First-principles data

We ran r²SCAN on tetragonal CsCu4As3 (P4/mmm) (remark: doubtful) and found that its cell length c is 10.08 angstrom.
We ran PBEsol on rhombohedral HfZr2CrF12 (R-3m) (ε_biax = +2.4% in the (0001) plane) and found that its strain along the (0001) plane normal is -4.192 %.
When rhombohedral ordered InP0.5Sb0.5 (R3m) is calculated with SevenNet-l3i5 (machine-learned potential) (remark: without LO-TO splitting), the ω_max(Γ) is 296 cm-1.
We ran PBEsol on trigonal GaScO3 (P3m1) and found that its formation energy is -2.62 eV atom⁻¹.
When tetragonal TaNiAl2 (I4/mmm) (under 4.5 GPa) is calculated with PBEsol, the relative volume variation is -2.687 %.
When a two-dimensional (2D) nanosheet of GeSb2SeTe3 is calculated with HSE06@PBE, the theoretical smallest direct gap is 1.016 eV.
We ran revTPSS on tetragonal ordered Ca0.5Sr0.5SnO3 (P4/mmm) and found that its theoretical smallest direct gap is 2.727 eV.
We ran rev-vdW-DF2 on hexagonal BP (P-6m2) and found that its single-crystal elastic constant C33 is 27.23 GPa, its single-crystal elastic constant C44 is 6.31 GPa and its Poisson's ratio (Voigt–Reuss–Hill average) is 0.230. Experiment gives BP (F-43m) a Poisson's ratio of 0.19.
We ran r²SCAN on orthorhombic ZrMoIr2Si2 (Pmc21) and found that its longest Zr–X distance (X = first-shell neighbor) is 3.418 angstrom.
We ran MACE-MPA-0 (machine-learned potential) on monoclinic TiRuO4 (P21/c) (ε_biax = +2% in the (010) plane) and found that its strain energy E_s is 9.525 meV per atom and its average of the two in-plane principal stresses (tension taken as positive) is 7.455 GPa.
When hexagonal HfMoN2 (P-6m2) (ε_biax = +0.75% in the (0001) plane) is calculated with PBEsol, the theoretical band-gap energy is 0.00 eV.
We ran rigid-ion Morse (force field) on tetragonal SrTiO3 (P4mm) (ε_biax = -0.8% in the (001) plane) (remark: doubtful) and found that its volume per atom is 12.0 Å^3/atom. Experimentally, unstrained SrTiO3 (Pm-3m) has a volume of 11.85 Å³/atom (diffraction).
We ran HSE06@PBE on alpha-MoO3 ([100] axis strained uniaxially by +1%) and found that its theoretical smallest direct gap is 4.244 eV. In experiments on MoO3 (orthorhombic alpha-MoO3, Pnma), the smallest direct gap is 3.2 eV (nanostructure, diffuse reflectance spectroscopy).
We ran PBE on cubic V4CN3 (Pm-3m) and found that its calculated density is 6.085 g/cm³, its average distance from each atom to its closest neighbor is 2.064 angstrom, its lattice parameter a is 4.128 angstrom and its avg. NN distance at the V site (6 neighbors) is 2.064 angstrom.
When cubic CuV2S4 (Fd-3m) (under 6 GPa) is calculated with PBEsol, the lattice parameter a is 9.496 angstrom, the calculated density is 4.556 g/cm³, the average distance from each atom to its closest neighbor is 2.188 angstrom, the d_min(V–first shell) is 2.332 angstrom, the longest V–X distance (X = first-shell neighbor) is 2.332 angstrom and the relative volume variation is -7.254 %. Experiment gives CuV2S4 (spinel, Fd-3m) at ambient pressure a = 9.824 Å and a density of 4.12 g/cm³ (X-ray density).
When orthorhombic HfTaTi2Si4 (Pmm2) (under 3 GPa) is calculated with PBE, the lattice parameter a is 3.647 angstrom, the lattice parameter b is 7.522 angstrom, the cell length c is 4.500 angstrom, the calculated density is 7.633 g/cm³, the average distance from each atom to its closest neighbor is 2.594 angstrom and the d_min(Ti–first shell) is 2.560 angstrom.
We ran PBE on monoclinic ScCu2GaO4 (P2/m) and found that its calculated density is 5.159 g/cm³, its average distance from each atom to its closest neighbor is 1.909 angstrom, its lattice parameter a is 5.445 angstrom, its lattice parameter b is 3.142 angstrom, its cell length c is 6.031 angstrom and its conventional unit cell angle β is 107.5 deg.
When tetragonal ordered In0.5Al0.5Sb (P-4m2) ([001] axis strained uniaxially by +0.8%) is calculated with PBEsol, the volume per atom is 31.6 Å^3/atom.
We ran PBE+D3(BJ) on 1T-SnSe2 ([11-20] axis strained uniaxially by +1.5%) and found that its volume per atom is 25.7 Å^3/atom. Experimentally, unstrained SnSe2 (P-3m1) has a volume of 25.64 Å³/atom (diffraction).
We ran PET-OMat-S (machine-learned potential) on LaAsTe (Pnma) and found that its volume per atom is 28.9 Å^3/atom. In the lab, it shows a volume of 28.05 Å³/atom (153 K, diffraction).
We ran PBEsol on monoclinic GeZrO4 (Pc) (in the HfZrO4 lattice) and found that its average distance from each atom to its closest neighbor is 1.926 angstrom and its avg. NN distance at the Ge site (7 neighbors) is 2.144 angstrom.
When trigonal PbCdS2 (P3m1) is calculated with PBE0, the theoretical smallest direct gap is 3.222 eV.
We ran PET-OMAD-S (machine-learned potential) on orthorhombic TaNb2N3 (Pmn21) (ε_biax = +1.6% in the (001) plane, all other strains zero) and found that its strain energy E_s is 12.58 meV per atom and its average of the two in-plane principal stresses (tension taken as positive) is 11.42 GPa.
When CsGeClI2 (Pmm2) is calculated with vdW-DF-cx, the effective mass of electrons is 0.12 mₑ.